First-principles data

According to LAK, LiCa$_{2}$NTe (space group P4/mmm, tetragonal) has a harmonic mean of the directional hole effective masses of 0.444 m0.

At the r²SCAN level, HfZr2Rh6Ga3 (space group Immm) (at 2.5 GPa) shows an electronic density of states near the Fermi level (within about 0.4 eV) of 0.286 states/eV per atom.

At the MACE-MPA-0 (machine-learned potential) level, RhIn$_{2}$ (space group Cmc2$_{1}$, orthorhombic) (+1.5% uniaxial strain along [001]) shows a cell volume per atom of 23.0 A^3/atom.

According to PET-MAD-S 1.6 (machine-learned potential), beta-tungsten monoboride (+1% uniaxial strain along [001]) has a wavenumber of the lowest-lying optical phonon at the Brillouin zone centre (negative if imaginary) of 143.6 cm⁻¹.

At the HSE level, Bi2O2Se (space group I4/mmm) (at 5 GPa) shows a calculated bandgap energy of 1.26 eV.

According to DFT-LDA, CsRbNa$_{2}$ZrTiO$_{6}$ (space group Amm2, orthorhombic) has an average electron effective mass of 1.28 m0.

According to r²SCAN, Li2MgSnS4 (space group P2/m) (on the lattice of Li2MgSnSe4) has a mean nearest-neighbour (NN) spacing of 2.664 Å and a mean distance between the sulfur site and the 6 closest atoms of 2.764 Å.

According to r2SCAN+SOC, In$_{4}$NAs$_{3}$ (space group P3m1, trigonal) has a cell volume per atom of 25.0 A^3/atom.

At the GGA-PBEsol level, MgCd$_{3}$O$_{4}$ (space group P-43m, cubic) (+1.5% uniaxial strain along [110], other dimensions held) shows a wavenumber of the lowest-lying optical phonon at the Brillouin zone centre (negative if imaginary) of 78.24 cm⁻¹.

At the r²SCAN level, SrGeAs$_{2}$O$_{8}$ (space group C2/m, monoclinic) (on the lattice of SrGeP2O8) shows a wavenumber of the lowest-lying optical phonon at the Brillouin zone centre (negative if imaginary) of 50.43 cm⁻¹, an ε$_{∞}$ (isotropic average) of 3.158 and a static refractive index n(0) averaged over directions of 1.777.

At the GW (G₀W₀@r2SCAN) level, Ga$_{2}$AlN$_{3}$ (space group I-4m2, tetragonal) (at 2.5 GPa) shows a calculated bandgap energy of 4.15 eV. In experiments on Ga2AlN3 (alloy, P63mc), the band gap is 4.09 eV (film, photoluminescence peak).

At the GGA-PBEsol level, FeIn$_{2}$ (space group Fmmm, orthorhombic) (remark: not the ground state) shows a polycrystalline longitudinal sound velocity of 3.576 km s⁻¹, an isotropic aggregate V$_{S}$ of 1.827 km s⁻¹ and a Debye temperature from elastic constants of 230.2 K.

At the MACE-MPA-0 (machine-learned potential) level, CuCdGaTe$_{3}$ (space group Cm, monoclinic) shows an enthalpy of formation of -0.36 eV per atom.

At the DD-PBE0 level, HfTiRh2As2 (space group P-4m2) shows a calculated bandgap energy of 1.24 eV.

According to GGA-PBEsol, TlCu$_{2}$InCl$_{6}$ (space group R-3, rhombohedral) (at 2 GPa) has a cell volume per atom of 24.3 A^3/atom.

At the r²SCAN level, CaGa$_{2}$O$_{4}$ (calcium gallate) (space group Fd-3m, cubic) shows an enthalpy of formation of -2.37 eV per atom.